Q: What does GGA-PBE give for antiperovskite La₃PbC?
A: The bulk modulus is 60 GPa.

Task: estimate the PET-OMat-S (machine-learned potential) result for Co₂NI [P3m1].
Answer: bulk modulus 65 GPa

Task: estimate the MACE-MPA-0 (machine-learned potential) result for cadmium mercury telluride (CdHg₅Te₆) [C2].
Answer: bulk modulus 21 GPa

Q: What does DFT-LDA give for zinc telluride (ZnTe)?
A: The bulk modulus is 56 GPa.
When it is measured, the bulk modulus is 51 GPa.

Q: What does MACE-MPA-0 (machine-learned potential) give for potassium bismuth tin oxide (KBiSn₂O₆) [P4/mmm]?
A: The bulk modulus is 142 GPa.

Task: estimate the GGA-PBEsol result for TiSiN2O [Cc].
Answer: bulk modulus 108 GPa

Q: What does PET-MAD-S 1.6 (machine-learned potential) give for In₄B₃P₇ [R3m]?
A: The bulk modulus is 85 GPa.

Task: estimate the PET-OMat-S (machine-learned potential) result for Zn₂SeTe [Pmmm].
Answer: bulk modulus 65 GPa